Calculated properties

Task: estimate the r²SCAN result for ordered Hf0.9375Zr0.0625 (P-6m2, #187).
Answer: 5d-projected electron count per Hf site in the occupied bands 3.0, occupied Hf 5d band centre relative to E_F -1.78 eV, 4d-projected electron count per Zr site in the occupied bands 3.1 and occupied Zr 4d band centre relative to E_F -1.73 eV

Task: estimate the r2SCAN+rVV10 result for TaSeS (P3m1, #156).
Answer: principal EFG component V_zz at the S site -0.61 ×10²¹ V/m², asymmetry parameter η of the S EFG tensor 0.00, modulus of the sulfur nuclear quadrupole coupling e²Qq/h 1.03 MHz and highest NQR transition frequency for S 0.513 MHz

Task: estimate the r²SCAN result for YInGaSn (Pmmm).
Answer: small-sphere absorption in water over the 400–700 nm range 11 μm²/μm³ and small-sphere absorption in water over the 700–1350 nm range 3.4 μm²/μm³

Task: estimate the r²SCAN result for BaPt4B (P6/mmm, #191).
Answer: bare plasma frequency ω_pl 3.33 eV, Fermi velocity v_F (rms) 4.43 ×10⁵ m/s, product of electrical resistivity ρ and carrier mean free path λ 21.3 ×10⁻¹⁶ Ω m², lowest Drude plasma frequency 2.51 eV, largest principal plasma frequency 4.55 eV and ρλ product along the best axis 11.8 ×10⁻¹⁶ Ω m²

Task: estimate the r²SCAN result for Ni4Au (I4/m, #87).
Answer: Ni–Ni nearest-neighbor distance 2.43 Å and Ni–Au nearest-neighbor distance 2.59 Å

Task: estimate the r2SCAN+U result for RaCeMn2O5 (P4/mmm).
Answer: small-sphere absorption in water over the 400–700 nm range 3.0 μm²/μm³ and small-sphere absorption in water over the 700–1350 nm range 14 μm²/μm³

Q: What does r²SCAN give for La6CoPd3 (P21/c, #14)?
A: The total magnetic moment per atom is 0.00 μB/atom.

Q: What does r²SCAN give for MnFe4Pd15 (P4/mmm, #123)?
A: The Fe–Pd nearest-neighbor distance is 2.69 Å, the Pd–Pd nearest-neighbor distance is 2.72 Å and the Mn–Pd nearest-neighbor distance is 2.73 Å.

Q: What does r2SCAN+U give for poitevinite (CuSO4·H2O)?
A: The volume per atom is 9.8 A^3/atom.
Measurements on it find a volume of 9.69 Å³/atom (100 K, diffraction).

Task: estimate the r2SCAN+rVV10 result for Ag4CuSe4 (P1, #1).
Answer: Ag 4d partial density of states at the Fermi level per eV per Ag atom 0.097, Cu 3d partial density of states at the Fermi level per eV per Cu atom 0.30 and Se 4p partial density of states at the Fermi level per eV per Se atom 0.45

Task: estimate the r2SCAN+rVV10 result for InRuF6 (C2/m, #12).
Answer: theoretical min. direct gap 0.97 eV

Q: What does r²SCAN give for V12AuGa3 (Pmmm, #47)?
A: The avg. Bader vol. (V) is 12.4 Å^3, the avg. Bader vol. (Au) is 22.3 Å^3 and the avg. Bader vol. (Ga) is 17.9 Å^3.

Q: What does r2SCAN+rVV10 give for Cs4PbGe3Cl12 (Im-3m, #229)?
A: The electron effective mass is 0.32 m₀.

Task: estimate the r2SCAN+rVV10 shifted to the HSE06 gap result for Cs3HoY2Se6 (C2/m) (remark: 4f levels left out).
Answer: optical absorption edge at 1 μm⁻¹ (direct transitions only) 3.37 eV, theoretical offset of the absorption onset above the band gap 0.76 eV, optical absorption edge at 10 μm⁻¹ (direct transitions only) 3.46 eV, direct-transition absorption coefficient α(589 nm) 0.00 per μm and photovoltaic efficiency limit of a 0.5 μm film from direct optical transitions 1.4 %

Task: estimate the r2SCAN+rVV10 result for C16H8O10Sc2 (I4122).
Answer: H–O nearest-neighbor distance 0.96 Å, H–C nearest-neighbor distance 1.08 Å, C–O nearest-neighbor distance 1.26 Å, C–C nearest-neighbor distance 1.39 Å and Sc–O nearest-neighbor distance 2.08 Å

Task: estimate the r2SCAN+U+rVV10 result for Cu5PuBr12 (C2/m, #12).
Answer: Pu magnetic moment 4.22 μ_B

Task: estimate the r²SCAN result for TaWCr2 (Fm-3m, #225).
Answer: lightness in the CIE L*a*b* color space 80, redness (a*) -1, CIELAB b* -3 and colour coordinate C* (CIELAB) 3

Q: What does r²SCAN give for Ca2GaGe (P21/m)?
A: The Ga–Ge nearest-neighbor distance is 2.58 Å and the Ca–Ge nearest-neighbor distance is 3.12 Å.

Q: What does r²SCAN give for Pt3Ge (C2/m)?
A: The formation energy is -0.32 eV/atom.

Task: estimate the r²SCAN result for V5Ir4Pt (P4/mmm, #123).
Answer: total magnetic moment per atom 0.00 μB/atom

Q: What does HSE give for LiTaIrAl (F-43m, #216)?
A: The theoretical min. direct gap is 2.06 eV, the theoretical E_g^SOC is 0.98 eV and the theoretical min. direct gap (incl. SOC) is 1.94 eV.

Task: estimate the r²SCAN result for Ca5Au4Bi (P4/mmm, #123).
Answer: intensity reflection coefficient at 450 nm 41 %, intensity reflection coefficient at 550 nm 64 %, intensity reflection coefficient at 633 nm 73 % and intensity reflection coefficient at 650 nm 73 %

Q: What does r²SCAN give for BaBiRuO6 (P312, #149)?
A: The electron effective mass is 3.90 m₀.

Q: What does r²SCAN give for Mn2Au6Zn (P42/mnm, #136)?
A: The formation energy is -0.25 eV/atom.